Simulation summary

## Ru3Co3Ni in I4mm
HSE06 results
remark: doubtful: the run may have ended in a false, metastable or unconverged electronic or spin state
net magnetic moment μ: 1.4 Bohr magnetons per atom

## FePt3Pd8 in P2/m
r²SCAN-L results
net magnetic moment μ: 0.5 Bohr magnetons per atom

## Mo6Co7 in R-3m
r²SCAN results
volume: 13 Å^3/atom
measured: volume 12.90 Å³/atom (diffraction)

## Ti3TaAl2N2 in P-3m1, P-3m1 order with 0% unlike pairs
GGA-PBEsol results
volume: 13 Å^3/atom

## Fe4AuGeC2 in P-6m2
GGA-PBEsol results
remark: without LO-TO splitting
highest Γ-point phonon frequency: 638 cm-1

## LaPt2Zn2 in I4/mmm
HSE06 results
remark: without LO-TO splitting
highest Γ-point phonon frequency: 178 cm-1

## C3H9ClSi in P21/m
r²SCAN+rVV10 results
volume: 11 Å^3/atom
measured: volume 11.72 Å³/atom (157 K, diffraction)

## RuNi3Co2 in P3m1
GAM results
DOS near E_F (about ±0.2 eV): 1.445 states/eV per atom
DOS spin polarization near E_F: -50.19 %
maximum local spin moment: 1.864 Bohr magnetons